Calculated properties

1. MnFePtAl3 (space group I4/mmm): PET-OMat-S (machine-learned potential) heat of formation -0.51 eV per atom
2. Pd12AuBi3 (space group P4/mmm), Pt substituting for Pd (site 2 of 5), 1 in 24: BEEF-vdW density of states within about 0.4 eV of the Fermi energy 0.572 states/eV per atom
3. ZnInGeN3 (space group P21): RS-DDH calculated width of the largest electronic gap close to E_F 2.170 eV, calculated energy separation between the highest filled and lowest empty states 2.170 eV
4. Ni2AuIn2 (space group P3m1), Pt substituting for Au (6-fold site), 1 in 6: PET-OMat-S (machine-learned potential) substitution energy -0.05 eV
5. Pb2SnS2Te (11-20) surface (space group P-3m1), film thickness 8.5 Å: SG4 surface energy γ 0.28 J m-2
6. CdZn6Se3Te4 (space group R3m), neutral Te-on-Se antisite (site 1 of 3), 42-atom cell, from the pure elements: SevenNet-l3i5 (machine-learned potential) defect formation enthalpy ΔH_f 0.37 eV
7. W4Rh5Zn (space group P4/mmm), (110) surface, 7.8 Å film: PET-MAD-S 1.6 (machine-learned potential) surface energy γ 3.07 J m-2
8. NbPtGe (space group P-6m2): r²SCAN lattice constant a 4.331 angstrom, c 2.949 angstrom
9. Ti4SiBi2 (space group I4/mcm): MACE-MPA-0 (machine-learned potential) (remark: without LO-TO splitting) maximum zone-center phonon frequency (no LO-TO splitting) 438 cm-1
10. Ta5Rh4Pd (space group P4/mmm): HSE06 (remark: doubtful: it includes the strain energy of another functional's geometry) heat of formation -0.56 eV per atom
11. LaBiO2Se (space group P21/m), (110) surface, 10.3 Å film: HSE12s calculated E_g 2.81 eV
12. Ni3Cu2 (10-11) surface (space group R-3m), film thickness 4.3 Å: PBEsol surface energy γ 2.39 J m-2
13. CaCoTeO5 (space group C2/c): r²SCAN largest local magnetic moment (spin contribution) 2.498 μ_B
14. Co2Pt3Ni (space group P1): PBEsol net magnetization 0.88 Bohr magnetons per atom
15. TiRhPdGa (space group I-4m2), Pb_Ga, substituted fraction x = 1/8: rMS-RPBEl density of states within about 0.4 eV of the Fermi energy 0.557 states/eV per atom
16. Ti4IrCu, slab cut parallel to the (110) plane, thickness: approx. 8 Å: HISS WF 4.16 eV
17. Co4N (space group Pm-3m), Zn substituting for Co (12-fold site), 1 in 32: TM density of states within about 0.4 eV of the Fermi energy 0.980 states/eV per atom, spin polarization around the Fermi energy -70.69 %, cell spin magnetic moment 47.88 μ_B, largest local magnetic moment (spin contribution) 2.002 μ_B
18. Rb2CdSe2O6 (space group R-3m), Bi_Se, substituted fraction x = 1/6: HSE06 calculated width of the largest electronic gap close to E_F 3.405 eV, calculated energy separation between the highest filled and lowest empty states 1.592 eV, cell spin magnetic moment 1 μ_B, largest local magnetic moment (spin contribution) 0.243 μ_B; vs experiment: undoped Rb2CdSe2O6 (R-3m): band gap = 4.75 eV (powder, UV-vis diffuse reflectance)
19. NbSnS3Se (space group Ima2): PBEsol+DMFT highest long-lived on-site d-electron moment in the paramagnetic (PM) phase 0.201 μ_B, largest equal-time local magnetic moment of any d shell 1.670 μ_B, quasiparticle mass enhancement 1/Z 1.119
20. B5P2AsSb2 (010) surface (space group Imm2), film thickness 6.8 Å: PET-OMAD-S+D3(BJ) (machine-learned potential) surface energy γ 1.89 J m-2
21. KMnCO3F (space group P-6c2): PBEsol+DMFT (remark: not the ground state) highest long-lived on-site d-electron moment in the paramagnetic (PM) phase 4.879 μ_B, largest equal-time local magnetic moment of any d shell 4.891 μ_B
22. In3AlP2Sb2 (space group Cmm2), As_Sb, substituted fraction x = 1/8: HSE06 calculated width of the largest electronic gap close to E_F 0.758 eV, calculated energy separation between the highest filled and lowest empty states 0.758 eV
23. Ti2N2S (space group P63/mmc), As_S, substituted fraction x = 1/6: r²SCAN lattice constant a 3.390 angstrom, c 12.26 angstrom, ⟨d_NN⟩ (dopant site, 12-fold coordination) 2.852 angstrom, volume change per atom 1.045 %
24. ScTaCo2Bi2 (100) surface (space group Pmn21), film thickness 4.3 Å: r²SCAN average distance from each atom to its closest neighbor 2.405 angstrom, film thickness (nucleus to nucleus) 2.857 angstrom, min. internuclear distance 2.251 angstrom
25. Ti6BP2 (10-10) surface (space group P-62m), film thickness 22.6 Å: PET-OMat-S (machine-learned potential) surface energy γ 1.99 J m-2
26. Ca2Ir2RuAu (space group C2/m): r2SCAN+rVV10 cell volume per atom 18.2 Å³/atom
27. NpIr2Si2 (space group P4/nmm): PBEsol+SOC (remark: not the ground state) density of states within about 0.2 eV of the Fermi energy 1.537 states/eV per atom, largest local magnetic moment (spin contribution) 2.865 μ_B, highest atom-resolved orbital moment m_L in absolute value 3.197 μ_B
28. ordered Hf0.5Zr0.5W2 (space group F-43m): LDA density of states within about 0.4 eV of the Fermi energy 0.468 states/eV per atom
29. Rb2TiCl4Br2 (space group I4/mmm): HISS (remark: doubtful) hole eff. mass (directional harmonic avg.) 1.456 m_e
30. Sc5SnBi4 (space group I4/m), As_Bi, substituted fraction x = 1/12: PBEsol density of states within about 0.4 eV of the Fermi energy 0.362 states/eV per atom
31. T-YNbO4 (101) surface, film thickness 14.0 Å: r²SCAN average distance from each atom to its closest neighbor 1.941 angstrom, film thickness (nucleus to nucleus) 13.30 angstrom, min. internuclear distance 1.832 angstrom
32. IrRhNiAl3 (space group P3m1), neutral Rh vacancy, 36-atom cell, from the pure elements: PET-OMat-S (machine-learned potential) defect formation enthalpy ΔH_f 1.65 eV